DFT results

Formula, Space group, Case, Method, Remark, Result, measured
rhombohedral MgGeO3, "R32, rhombohedral", -, r2SCAN, -, calculated minimum vertical band gap 3.882 eV, "MgGeO3 (Pbca): optical gap = 5.68 eV (polycrystal, 295 K, diffuse reflectance)"
tetragonal Pb2SbF, "P4/mmm, tetragonal", -, RPBE, -, K0 41 GPa, -
trigonal GePb5, "P3m1, trigonal", -, PET-OMat-S (machine-learned potential), -, V/N 40.0 Å³ per atom, -
monoclinic ZrTaNb4N6, "C2/m, monoclinic", under 2.5 GPa, r2SCAN, -, V/N 10.9 Å³ per atom, -
orthorhombic HfWSiPd, "Pmmm, orthorhombic", under 10 GPa, SevenNet-l3i5 (machine-learned potential), doubtful: it relaxed to a cell whose proportions differ from the given one's by over 8%, softest optical mode frequency at q = 0 (negative if unstable) 94.87 cm⁻¹, -
trigonal SnGe3C4, "P3m1, trigonal", -, MACE-MPA-0 (machine-learned potential), -, E_f 0.51 eV per atom, -
monoclinic KSrAu2Al2, "Cm, monoclinic", -, PET-OMat-S (machine-learned potential), -, K0 39 GPa, -
tetragonal Ba2ZrSnO6, "I4/m, tetragonal", -, PBEsol, -, V/N 14.3 Å³ per atom, -